PBEsol predicts that delafossite AgAlO2 in R-3m, no. 166 has a calculated smallest direct gap of 2.817 eV.

SevenNet-l3i5 (machine-learned potential) gives CaSe in P6_3/mmc, no. 194 an average volume per atom of 27.0 A^3/atom.

HSEsol gives AuCuZnZr in F-43m, no. 216 a softest optical mode frequency at q = 0 (negative if unstable) of 105.8 cm-1.

r2SCAN predicts that AlAu3 in P-6m2, no. 187 has an average volume per atom of 17.1 A^3/atom.

AM05 predicts that Be5Pt in F-43m has a calculated smallest direct gap of 0.749 eV.

HSE06 gives Ba2Zn3 in Immm, no. 71 (remark: doubtful: it includes the strain energy of another functional's geometry) a heat of formation of -0.17 eV per atom.

TASK predicts that Ge2InScSe5 in P3m1, no. 156 (in the unit cell of ScGe2BiSe5) has a density of states within about 0.2 eV of the Fermi energy of 0.246 states/eV per atom.

r²SCAN+rVV10 gives Mg2CdNi3Zn2 in Immm an average volume per atom of 13.7 A^3/atom.

LDA predicts that InMn3Ti6Tl2 in Cmmm, no. 65 (remark: doubtful: it includes the strain energy of another functional's geometry) has a ΔE_mix vs. P4/mmm Ti2MnIn and P4/mmm Ti2MnTl of -2.705 meV/atom.

HSE06 predicts that CuLaSn in P6_3mc, no. 186 (remark: doubtful) has a density of states within about 0.2 eV of the Fermi energy of 0.176 states/eV per atom, a Voigt–Reuss–Hill shear modulus of 45.83 GPa, a Young's modulus E in the Hill approximation of 112.3 GPa, a C11 of 147.9 GPa, a C12 of 43.27 GPa and a C13 of 41.53 GPa.

As measured, N4Zr3 (cubic Th3P4 type, I-43d) has a band gap of 1.6 eV (direct; spectroscopy combined with theory, soft X-ray spectroscopy). LDA gives N4Zr3 in R-3m, no. 166 a calculated smallest direct gap of 1.105 eV.

HSE06 gives As3Ca4Cu4Sb in I4mm, no. 107 an average volume per atom of 20.6 A^3/atom.

evGW@r²SCAN predicts that ClHfS2Tl in P2_1/m, no. 11 (uniaxial [010] strain of +1.5%) has a calculated bandgap energy of 3.04 eV.

rVV10 predicts that S2Zr in R-3m, no. 166 has an average volume per atom of 23.3 A^3/atom.

BEEF-vdW predicts that Hf2N in P-3m1, no. 164 has an average volume per atom of 15.6 A^3/atom.

vdW-DF3-opt1 gives Cd2PbSe3SrTe in Pm, no. 6 a calculated smallest direct gap of 1.303 eV.

PBEsol gives Ag2GeLaSi in I4mm, no. 107 an average volume per atom of 19.6 A^3/atom.

HSE06+BSE gives BaCl6Na2Sn in R3, no. 146 (in the unit cell of Na2SrSnCl6) an Eb (lowest direct exciton) of 0.884 eV, a lowest bright exciton energy of 3.864 eV and a BSE refractive index at 589 nm of 2.037.

When Ba0.25Sr0.75TiO3 (alloy, Pm-3m) is measured, the band gap is 3.4 eV (film, UV-vis spectrophotometry). HSE12s gives BaO12Sr3Ti4 in P4/mmm, no. 123 a calculated smallest direct gap of 3.816 eV.

PET-MAD-S 1.6 (machine-learned potential) gives AlB4N3P2 in Imm2, no. 44 a softest optical mode frequency at q = 0 (negative if unstable) of 132.9 cm-1.

PET-MAD-S 1.6 (machine-learned potential) predicts that AsClI2MgZn2 in Pm, no. 6 has a softest optical mode frequency at q = 0 (negative if unstable) of 33.66 cm-1.

SevenNet-l3i5 (machine-learned potential) predicts that CsKPdICl3 in Pm has a Voigt–Reuss–Hill shear modulus of 4.26 GPa, a Young's modulus E in the Hill approximation of 11.12 GPa, a highest zone-center phonon frequency of the computed cell of 314.6 cm-1, a ΔE_mix vs. Pmmm CsKPdCl4 and Pmmm CsKPdI4 of -4.769 meV/atom, a polycrystalline Poisson's ratio ν (Hill average) of 0.304 and a speed of sound (longitudinal, polycrystalline) of 2.171 km s⁻¹.

PBEsol predicts that AuScTe2 in R-3m, no. 166 has a bulk modulus K of 42 GPa.

When Cu3PSe4 (Pmn21) is measured, the band gap is 1.35 eV (optical band gap). HSE06 gives Cu3PSe4 in P-43m, no. 215 (remark: doubtful) a calculated bandgap energy of 0.32 eV.